Computed values

Experimentally, unstrained AlSb (zincblende, F-43m) has a bulk modulus of 58 GPa. AlSb (space group F-43m) (+3% uniaxial strain along [001]) was studied in PBEsol, where its bulk modulus B0 equals 51 GPa.
Within PBEsol, LiScS2 (space group R-3m) is found to have a bulk modulus B0 of 60 GPa.
trigonal Ge2LaSi2 (space group P-3m1, no. 164) was studied in MACE-MPA-0 (machine-learned potential), where its bulk modulus B0 equals 63 GPa.
Within PBEsol, FeSi-type RuSi (space group P213) is found to have a bulk modulus B0 of 230 GPa.
Within PET-OMAD-S (machine-learned potential), cubic GaLi2Pd (space group F-43m, no. 216) is found to have a bulk modulus B0 of 73 GPa.
Experiment gives MgS (Fm-3m) a bulk modulus of 78.9 GPa (powder, high-pressure equation of state). Within PBEsol, rocksalt magnesium sulphide (space group Fm-3m, no. 225) (+2% uniaxial strain along [001]) is found to have a bulk modulus B0 of 74 GPa.
Experiment gives Si (Fd-3m) a bulk modulus of 97.9 GPa (diamond anvil XRD). hexagonal diamond silicon (space group P63/mmc, no. 194) was studied in PBEsol, where its bulk modulus B0 equals 94 GPa.
Within PBEsol, trigonal CdSe2TeZn2 (space group P3m1, no. 156) is found to have a bulk modulus B0 of 54 GPa.
CsCl-type AuMg was studied in PBEsol, where its bulk modulus B0 equals 94 GPa.
hexagonal AlBTi2 (space group P63/mmc, no. 194) was studied in PBEsol, where its bulk modulus B0 equals 117 GPa.
Within PBEsol, LuBSe3 (space group R-3c) is found to have a bulk modulus B0 of 61 GPa.
Experiment gives BN (F-43m) a bulk modulus of 400 GPa (zinc blende, 300 K). zincblende boron nitride was studied in PBE, where its bulk modulus B0 equals 374 GPa.